At the CHGNet 0.3.0 (machine-learned potential) level, PtNiSi<sub>2</sub> [Pmc2<sub>1</sub>] (under biaxial strain of +0.8% in the (010) plane) shows a mean atomic volume of 14 Å³ per atom.

At the DFT-PBEsol level, wurtzite GaN [P63mc] (+3% shear strain between [1-100] and [0001]) (remark: without LO-TO splitting) shows a highest phonon wavenumber at q = 0 (without LO–TO splitting) of 677 cm-1. As measured, unstrained GaN (P63mc) has a highest zone-centre phonon of 692 cm⁻¹ (300 K, inelastic x-ray scattering).

According to DFT-PBE, CuSn<sub>4</sub>AuBi<sub>4</sub> [C2] has a lattice parameter a of 6.680 angstrom, a b-axis lattice constant of 12.66 angstrom, a c-axis lattice parameter of 6.607 angstrom, a crystal density of 9.338 g/cm^3, an average nearest-neighbor distance of 2.889 angstrom and a cell angle beta (conventional cell) of 90.01 deg.

According to DFT (LDA), an ultrathin sheet of BiSbGa<sub>2</sub>Te<sub>6</sub> (under an in-plane biaxial strain of +6%) (remark: doubtful) has an electron affinity of 4.9 eV.

According to PET-OMAD-S (machine-learned potential), Ba<sub>3</sub>SrMo<sub>4</sub>O<sub>16</sub> [P1] (under biaxial strain of -0.75% in the (010) plane) has a strain energy of 0.636 meV/atom and an average in-plane normal stress (+ tensile, − compressive) of -0.829 GPa.

At the DFT-r2SCAN level, beta-Ag<sub>2</sub>Te [P2<sub>1</sub>/c] (under biaxial strain of +1.5% in the (001) plane) shows a DOS within ~0.4 eV of E<sub>F</sub> of 0.136 states/eV per atom, a strain energy of 2.317 meV/atom and an average in-plane normal stress (+ tensile, − compressive) of 1.052 GPa.

According to rev-vdW-DF2, Ge<sub>8</sub>SSe<sub>5</sub>Te<sub>2</sub> [Pm] has a hole effective mass (harmonic mean over directions) of 0.362 m₀.

At the HSE06@PBE level, Ag<sub>3</sub>PO<sub>3</sub> [R3c] (using the Ag<sub>3</sub>AsO<sub>3</sub> cell parameters) shows a calculated min. direct gap of 2.076 eV.

According to PET-OMat-S (machine-learned potential), GaAlBN3 [P3m1] has a lowest zone-center optical phonon frequency (negative if imaginary) of 88.54 cm-1.

At the DFT-PBEsol level, BaHgF<sub>4</sub> [R-3m] (under 8 GPa) shows a ΔV/V<sub>0</sub> of -8.081 %.

At the DFT-PBEsol level, ordered Pt<sub>2</sub>Ge<sub>1.5</sub>Si<sub>1.5</sub> [Pm] (strained +6.75% in shear between [100] and [001]) shows an average nearest-neighbor distance of 2.426 angstrom, a shortest Ge–neighbor distance in the first coordination shell of 2.397 angstrom and a distance from germanium to the furthest atom in its first coordination sphere of 2.847 angstrom.

According to rigid-ion Morse (force field), TiSiO<sub>4</sub> [P6<sub>3</sub>mc] (under biaxial strain of -0.5% in the (0001) plane) has a mean atomic volume of 20 Å³ per atom.

According to r2SCAN+D3(BJ), NaCuCl<sub>2</sub> [P4/mmm] has an electron effective mass of 0.32 m₀.

According to DFT-PBE, cubic Ba2BiTaO6 [Fm-3m] has a mean atomic volume of 16 Å³ per atom.

At the DFT-PBEsol level, an ultrathin sheet of Bi<sub>4</sub>SSe<sub>3</sub>Te<sub>2</sub> shows an electron affinity of 5.0 eV.

According to PET-OMat-S (machine-learned potential), Fe2Co2Pt3 [I4mm] has a ΔE<sub>f</sub> of -0.1 eV/atom.

According to DFT-r2SCAN, SrSi<sub>2</sub> [R-3m] has a DOS within ~0.2 eV of E<sub>F</sub> of 0.166 states/eV per atom and a mean Fermi velocity ⟨v<sub>F</sub>⟩ of 4.222 10⁵ m/s.

According to DFT-PBE, Sr2BiNbO6 [P4/mmm] has a mean atomic volume of 16 Å³ per atom.

According to DFT-PBEsol, Fe3Co2Ni7 [Pmm2] (+3.6% biaxial strain in the (001) plane) has a mean atomic volume of 11 Å³ per atom.

At the rSCAN level, purple plague (AuAl<sub>2</sub>) [Fm-3m] (under 3 GPa) shows a mean atomic volume of 18 Å³ per atom. In the lab, AuAl2 (Fm-3m) at ambient pressure shows a volume of 18.00 Å³/atom (diffraction).

According to DFT-r2SCAN, Hf2TiVO8 [Cm] (-1% biaxial strain in the (100) plane) has a distance from vanadium to the furthest atom in its first coordination sphere of 2.170 angstrom and a strain component in the direction normal to (100) of 0.910 %.

At the DFT-PBE level, cubic perovskite CaTiO<sub>3</sub> (remark: doubtful) shows a hole effective mass (harmonic mean over directions) of 1.152 m₀.

At the r2SCAN+rVV10 level, WReTe<sub>4</sub> [P-6m2] (under 1.5 GPa) shows a calculated bandgap of 0.0 eV.

At the DFT-PBE level, GeSb<sub>2</sub>Se<sub>4</sub> [I-4m2] shows a mean atomic volume of 27 Å³ per atom.